tetragonal Rh2WO6 [P42/mnm] by DFT-HSE06 => theoretical least direct gap 1.34 eV
orthorhombic LiCaAs [Pnma] by DFT-HSE06 => theoretical least direct gap 1.80 eV
β-lithium arsenate by DFT-HSE06 => theoretical least direct gap 6.65 eV, theoretical band gap with spin-orbit coupling 6.51 eV
monoclinic Rb2Mn2C12O12·2H2O [P21/c] by DFT-HSE06 => theoretical least direct gap 3.65 eV
orthorhombic CaSc2S4 [Pnma] by DFT-HSE06 => theoretical least direct gap 2.26 eV
monoclinic Cu2CdGeTe2S2 [C2] by DFT-HSE06 => theoretical least direct gap 1.05 eV, theoretical band gap with spin-orbit coupling 0.96 eV
Ba2ZnWO6 [Fm-3m] by DFT-HSE06 => theoretical least direct gap 4.64 eV, theoretical band gap with spin-orbit coupling 4.55 eV, density 7.68 g/cm³, energy above competing phases -4 meV/atom
tetragonal cesium uranate [I4/mmm] by DFT-HSE06 => theoretical least direct gap 3.80 eV, theoretical band gap with spin-orbit coupling 2.99 eV
triclinic Bi4O7 [P-1] by DFT-HSE06 => theoretical least direct gap 2.54 eV, theoretical band gap with spin-orbit coupling 2.34 eV, density 9.12 g/cm³, energy above competing phases 4 meV/atom [experimental value: band gap 1.89 eV (optical gap quoted from earlier work)]
monoclinic La3YSc4O12 [Pm] by DFT-HSE06 => theoretical least direct gap 5.96 eV, density 5.60 g/cm³, energy above competing phases 16 meV/atom
cubic BaCaTi2O6 [Fm-3m] by DFT-HSE06 => theoretical least direct gap 3.30 eV
orthorhombic BaY2MgO5 [Pnma] by DFT-HSE06 => theoretical least direct gap 5.04 eV
Tl2Sn2S3 [C2/c] by DFT-HSE06 => theoretical least direct gap 1.37 eV, theoretical band gap with spin-orbit coupling 1.01 eV
monoclinic Ba2Cu2ThTe5 [C2/m] by DFT-HSE06 => theoretical least direct gap 0.90 eV, theoretical band gap with spin-orbit coupling 0.53 eV
cubic Zn3BeSe4 [P-43m] by DFT-HSE06 => theoretical least direct gap 3.05 eV
cubic tin disulfide [Fd-3m] by r2SCANh => theoretical least direct gap 2.22 eV, theoretical band gap with spin-orbit coupling 2.13 eV, density 4.30 g/cm³, energy above competing phases -82 meV/atom [experimental value: SnS2 (CdI2 type, P-3m1): smallest direct gap 2.88 eV (single crystal, forbidden direct transitions, optical absorption); SnS2 (P-3m1): band gap 2.28 eV (single crystal, p-type, halogen-free vapor transport, 5% excess sulfur); SnS2 (hexagonal, P-3m1): density 4.5 g/cm³]